Calculated properties

| Formula | Space group | Method | Result | measured |
|---|---|---|---|---|
| Zr<sub>2</sub>La<sub>3</sub>SbSe<sub>2</sub> | P4/mmm | PBE | average volume per atom 27 Å³/atom | - |
| cesium silver tantalum sulfide Cs<sub>2</sub>AgTaS<sub>4</sub> | Fddd | r2SCAN+rVV10 | theoretical density 4.46 g/cm^3; signed distance to the hull of all other phases (positive above) -30 meV/atom; cohesive energy (E<sub>coh</sub>) 4.43 eV per atom | - |
| strontium manganese osmium oxide Sr<sub>2</sub>MnOsO<sub>6</sub> | I4/m | r2SCAN+rVV10 | net spin moment 0.0 μB per atom | - |
| vanadium chromium rhenium boride VCr<sub>2</sub>ReB<sub>4</sub> | Imm2 | PBE | incompressibility 311 GPa | - |
| Tl2HgSiTe4 | C222 | r2SCAN+rVV10 | formation energy per atom -0.2 eV per atom | - |
| Ce₄BiO₄Cl | Cmmm | HSE06 | calculated band gap 1.9 eV | - |
| B2 ZnSc | Pm-3m | PBE | formation energy per atom -0.4 eV per atom | formation enthalpy = -83 kJ/mol (298 K, high-temperature direct synthesis calorimetry) |
| Ta2N | P-3m1 | r2SCAN | net spin moment 0.0 μB per atom | - |
| SrC<sub>2</sub>-II | - | HSE06 | calculated band gap 3.5 eV | - |
| intermetallic Ba<sub>2</sub>Ag<sub>17</sub> | R-3m | r2SCAN+rVV10 | formation energy per atom -0.1 eV per atom | - |
| CaBe2Ge2-type Pt<sub>2</sub>SrAs<sub>2</sub> | - | PBE | net spin moment 0.0 μB per atom | - |
| MnSrTeO<sub>6</sub> | P312 | r2SCAN+U | average volume per atom 13 Å³/atom | - |
| CaIn2As2 | R-3m | PBE | theoretical density 5.04 g/cm^3; signed distance to the hull of all other phases (positive above) -29 meV/atom; cohesive energy (E<sub>coh</sub>) 3.09 eV per atom; total density of states (TDOS) at E<sub>F</sub> 0.008 per eV per atom | - |
| barium manganese arsenide Ba<sub>2</sub>MnAs<sub>2</sub> | Ibam | r2SCAN | average volume per atom 31 Å³/atom | - |
| scandium uranium oxide ScUO<sub>4</sub> | I4/mcm | r2SCAN | theoretical density 8.15 g/cm^3; signed distance to the hull of all other phases (positive above) 14 meV/atom; cohesive energy (E<sub>coh</sub>) 7.15 eV per atom | - |
| gadolinium ruthenium silicide GdRu<sub>3</sub>Si<sub>2</sub> | P6/mmm | r2SCAN | largest atom-resolved magnetic moment 7.15 μB; saturation magnetisation μ_0M_s 0.72 T; magnitude of the spin polarization at the Fermi level 27 %; magnetic energy difference ΔE = E<sub>other</sub> − E<sub>FM</sub> (lowest-energy other order) 59 meV per magnetic atom | - |